Simulation summary

InB3Sb2As2 in Amm2, biaxially strained by -3% in the (001) plane; HSE06; DOS near EF (about ±0.2 eV): 0.152 states/eV per atom; strain energy Es: 18.58 meV/atom; mean in-plane normal stress in the tension-positive convention: -5.290 GPa
CdSiN2 in I-42d; WC; ΔEf: -0.63 eV/atom
Hf2PdNi3Al2 in P-4m2; r²SCAN; length of lattice vector a: 4.320 angstrom; lattice parameter c: 6.196 angstrom; calculated density: 9.958 g/cm³; mean NN distance: 2.637 angstrom
Ba2MnH7 in Cm; PBEsol; computed Eg (direct): 0.948 eV
NaYSeTe in I212121, biaxially strained by -1.6% in the (001) plane; PET-MAD-S 1.6 (machine-learned potential); strain energy Es: 2.911 meV/atom; mean in-plane normal stress in the tension-positive convention: -0.737 GPa
Sc3PdGa2 in P4/mmm; PET-OMat-S (machine-learned potential); C44: 57.48 GPa; isotropic Poisson ratio (VRH): 0.321; longitudinal sound speed in the polycrystalline material: 4.839 km s⁻¹; transverse sound velocity vt of the polycrystalline aggregate: 2.487 km s⁻¹; Debye temperature derived from elastic moduli: 312.2 K
CaMgSi in P63mc; r²SCAN; V/N: 22.9 Å^3/atom; vs experiment: CaMgSi (Pnma): volume = 22.93 Å³/atom (296 K, diffraction)
AgSbSe3 in Cmcm; MACE-MPA-0 (machine-learned potential); ΔEf: -0.07 eV/atom
Rb2K2BeAs2 in R-3m; r²SCAN; computed bandgap: 1.13 eV
ZnIn in P63/mmc; rSCAN; computed bandgap: 0.00 eV
Li2CdI4 in P-42m, biaxially strained by +2.4% in the (001) plane; r²SCAN; frequency of the lowest Γ-point optical mode (negative values denote imaginary frequencies): 40.07 1/cm; direction-averaged optical dielectric constant: 3.410; zero-frequency electronic refractive index (directional average): 1.847; birefringence (ne − no): -0.003
InGaAl2P4 in P-42m, +2.4% [001] uniaxial strain; GFN1-xTB (tight binding); strain energy Es: 2.471 meV/atom; σ (uniaxial, tension positive): 1.499 GPa